## YPd2Al in P63/mmc, +2% biaxial strain in the (0001) plane, other dimensions held
DFT-r2SCAN results
average nearest-neighbor distance: 2.730 Å
smallest first-neighbour distance of palladium: 2.651 Å
maximum distance from Pd to its first-shell neighbors: 3.202 Å

## C18H12P4 in No. 2
r²SCAN+D3(BJ) results
formation energy: 0.2 eV per atom

## SiO2 (silica) in No. 19, under biaxial strain of +1% in the (010) plane
BEEF-vdW results
directionally averaged hole effective mass (harmonic mean): 1.885 m_0

## Eu4PdCuZn2 in No. 187
HSE06+D3(BJ) results
net magnetization: 3.7 μB/atom

## scheelite-type calcium tungstate, under biaxial strain of +1% in the (100) plane
DFT-r2SCAN results
volume per atom: 13 A^3/atom
measured: unstrained CaWO4 (I41/a): volume 13.03 Å³/atom (diffraction)

## YNbGe in I4/mmm
DFT-r2SCAN results
formation energy: -0.7 eV per atom

## PbGe4SiN8 in No. 82, uniaxial strain ε = -0.8% along [001]
DFT-PBEsol results
volume per atom: 12 A^3/atom

## VMnFeGa in No. 215
DFT-r2SCAN results
remark: doubtful: the cell isn't fully relaxed
N(E) within ~0.4 eV of EF: 0.799 states/eV per atom
spin polarization near EF: -26.65 %
largest single-site spin moment (m_max): 3.206 Bohr magnetons
energy difference ΔE with respect to the F-43m ordered configuration: 44.30 meV/atom

## Y2Mn3CoSi4 in No. 115
DFT-PBEsol results
volume per atom: 15 A^3/atom

## CsKCu2C4 in No. 123, under biaxial strain of +1.5% in the (001) plane
DFT-r2SCAN results
volume per atom: 27 A^3/atom

## Zr2NiGa in No. 123
MACE-MPA-0 (machine-learned potential) results
shear modulus (VRH average): 28.80 GPa
Young's modulus E in the Hill approximation: 79.37 GPa
single-crystal elastic constant C11: 134.2 GPa
single-crystal elastic constant C12: 87.65 GPa
single-crystal elastic constant C13: 98.64 GPa
single-crystal elastic constant C33: 143.0 GPa

## MnGa4 in No. 229, under biaxial strain of +2% in the (110) plane
DFT (LDA) results
remark: not the ground state
volume per atom: 17 A^3/atom

## V7Cu in No. 229
PET-OMAD-S (machine-learned potential) results
remark: without LO-TO splitting
maximum zone-center phonon frequency (no LO-TO splitting): 293 cm⁻¹

## TiNi4Al5 in No. 123
DFT-r2SCAN results
volume per atom: 13 A^3/atom

## La4AgZn2Al in C2
DFT-r2SCAN results
remark: doubtful: it includes the strain energy of another functional's geometry
formation energy: -0.3 eV per atom

## Zn3CrO6 in No. 146
RPA@r²SCAN results
formation energy: -1.6 eV per atom